Computed values

We ran rigid-ion Morse (force field) on orthorhombic Li$_{2}$GeO$_{3}$ in #36 (biaxially strained by -2.4% in the (001) plane) and found that its volume is 10.6 Å3/atom. In experiments on unstrained Li2GeO3 (Cmc21), the volume is 10.66 Å³/atom (diffraction). We ran DFT-PBE on tetragonal ordered Zr$_{0.5}$Hf$_{0.5}$O$_{2}$ in #119 (lattice parameters set to ZrTiO$_{4}$ values) and found that its static relative permittivity is 12.9. As measured, Zr0.5Hf0.5O2 (orthorhombic Pca2_1 (ferroelectric), Pca21) has a static permittivity of 32 (film, 10 nm, 300 K, capacitance-electric field measurement). When rhombohedral Si$_{5}$C$_{3}$Ge$_{2}$ in #160 is calculated with DFT-PBEsol, the volume is 13.5 Å3/atom. We ran PBE+D3(BJ) on trigonal ordered MoSe$_{1.5}$Te$_{0.5}$ in #156 (biaxially strained by -1% in the (0001) plane) and found that its lattice parameter a is 3.298 Å, its c is 13.02 Å, its volumetric mass density is 7.536 g/cm^3, its average distance from each atom to its closest neighbor is 2.556 Å, its shortest Te nearest-neighbour distance is 2.700 Å and its maximum distance from Te to its first-shell neighbors is 2.700 Å. We ran MACE-MPA-0 (machine-learned potential) on cubic Mg$_{3}$Sb$_{2}$P$_{4}$ in #215 (biaxially strained by +1.2% in the (001) plane) and found that its lowest q = 0 optical phonon frequency ν$_{opt}$ (minus sign if imaginary) is 90.06 cm-1. When tetragonal Sr$_{2}$SnTiO$_{6}$ in #87 is calculated with DFT-PBEsol, the calculated bandgap energy is 3.09 eV. When orthorhombic ordered In$_{0.25}$Al$_{0.75}$ in #65 is calculated with PET-OMat-S (machine-learned potential) (remark: doubtful: it relaxed to a cell whose proportions differ from the given one's by over 8%; without LO-TO splitting), the highest phonon wavenumber at q = 0 (without LO–TO splitting) is 245 cm-1. When rhombohedral ZnNiO$_{2}$ in #166 is calculated with DFT-PBEsol (remark: doubtful: it includes the strain energy of another functional's geometry), the formation energy is -0.97 eV/atom. We ran MACE-MPA-0 (machine-learned potential) on orthorhombic ordered HfNiGe$_{0.5}$Si$_{0.5}$ in #31 (remark: without LO-TO splitting) and found that its highest phonon wavenumber at q = 0 (without LO–TO splitting) is 357 cm-1. When rhombohedral InSc$_{3}$O$_{6}$ in #146 (biaxially strained by -1% in the (0001) plane) is calculated with mBJ, the calculated minimum vertical band gap is 5.702 eV. We ran DFT-PBEsol on phenacite-type Ge$_{3}$N$_{4}$ (biaxially strained by -1.2% in the (0001) plane) and found that its ε$_{⊥}$ (normal to the (0001) plane) is 0.626 %. When ZrCr2MoN4 in P3m1 (P3m1 order with 12% unlike pairs) is calculated with DFT (LDA) (remark: not the ground state), the DOS near E$_{F}$ (about ±0.4 eV) is 0.582 states/eV per atom and the largest single-site spin moment (m$_{max}$) is 0.000 μ_B. We ran MS2 on Al8P3As5 in Pm and found that its harmonic mean of the directional hole effective masses is 0.340 m₀. When tetragonal ordered AgIn$_{0.5}$Ga$_{0.5}$S$_{2}$ in #82 (-0.8% uniaxial deformation along [001]) is calculated with DFT-PBE, the elastic strain energy is 0.151 meV atom⁻¹ and the uniaxial stress (tension positive) is -0.233 GPa. We ran rev-vdW-DF2 on orthorhombic Al$_{2}$B$_{2}$N$_{3}$As in #25 (at 6 gigapascals) and found that its harmonic mean of the directional hole effective masses is 0.326 m₀. When trigonal ordered Cd$_{0.5}$Zn$_{0.5}$S$_{0.75}$Se$_{0.25}$ in #156 is calculated with DFT (r2SCAN), the elastic stiffness coefficient c$_{33}$ is 125.7 GPa, the elastic stiffness coefficient c$_{44}$ is 19.11 GPa, the Poisson's ratio ν$_{H}$ in the Hill approximation is 0.341, the polycrystalline longitudinal elastic wave velocity v$_{l}$ is 4.431 km s⁻¹, the S-wave velocity of the polycrystalline material is 2.179 km s⁻¹ and the Debye temperature (elastic) is 256.0 K. When VTaNbC3 in P3m1 is calculated with MACE-MPA-0 (machine-learned potential), the lowest q = 0 optical phonon frequency ν$_{opt}$ (minus sign if imaginary) is 111.8 cm-1. We ran HSEsol on a two-dimensional (2D) nanosheet of SnO$_{2}$ and found that its calculated bandgap energy is 4.30 eV. We ran DFT (r2SCAN) on rhombohedral BiAlPAs in #160 (lattice parameters set to InAlPAs values) and found that its DOS near E$_{F}$ (about ±0.2 eV) is 0.259 states/eV per atom. We ran MACE-MPA-0 (machine-learned potential) on ZrGeO4 in Pmc21 and found that its volume is 12.1 Å3/atom. When ZrGeO4 (I41/a) is measured, the volume is 10.41 Å³/atom (diffraction). We ran PBE+D3(BJ) on hexagonal InS in #194 and found that its bulk modulus B is 30 GPa. We ran DFT-PBEsol on monoclinic YScSi$_{2}$O$_{7}$ in #5 (remark: doubtful: it includes the strain energy of another functional's geometry) and found that its formation energy is -3.24 eV/atom. We ran Stillinger-Weber (force field) on trigonal ordered Cd$_{0.25}$Zn$_{0.75}$S$_{0.875}$Se$_{0.125}$ in #156 and found that its volume is 21.3 Å3/atom. When rhombohedral ordered In$_{0.4}$Ga$_{0.6}$P in #160 is calculated with DFT (LDA) (remark: doubtful: it includes the strain energy of another functional's geometry), the formation energy is -0.29 eV/atom. When cubic Ca$_{6}$N$_{2}$SbAs in #225 (biaxially strained by +2.4% in the (110) plane, cell otherwise fixed) is calculated with DFT-PBE, the average distance from each atom to its closest neighbor is 2.641 Å, the shortest As nearest-neighbour distance is 3.411 Å and the maximum distance from As to its first-shell neighbors is 3.493 Å. We ran MACE-MPA-0 (machine-learned potential) on trigonal Pb$_{6}$C$_{5}$Ge in #157 and found that its bulk modulus B is 69 GPa. We ran HSE06@PBE on rhombohedral ordered GeS$_{0.5}$Se$_{0.5}$ in #160 and found that its calculated bandgap energy is 0.26 eV. Experiment gives GeS0.5Se0.5 (alloy, Pnma) a band gap of 1.38 eV (polarised absorption and photoreflectance). We ran DFT-PBE on tetragonal Fe$_{2}$Co$_{3}$Ni$_{2}$ in #107 (+1.2% uniaxial deformation along [110]) and found that its magnetization M is 1.60 Bohr magnetons per atom. We ran DFT-PBEsol on monoclinic ordered NiGe$_{0.125}$Si$_{0.875}$ in #6 (+3.6% uniaxial deformation along [001]) and found that its DOS near E$_{F}$ (about ±0.4 eV) is 0.324 states/eV per atom. We ran revPBE on tetragonal NaAgClI in #123 and found that its average electron effective mass is 0.37 m₀. We ran DFT-PBE on B2AlN3 in I-4m2 and found that its volume is 7.4 Å3/atom. We ran DFT (LDA) on trigonal GaAl$_{5}$P$_{3}$As$_{3}$ in #156 (biaxially strained by -2% in the (0001) plane) and found that its average electron effective mass is 0.32 m₀.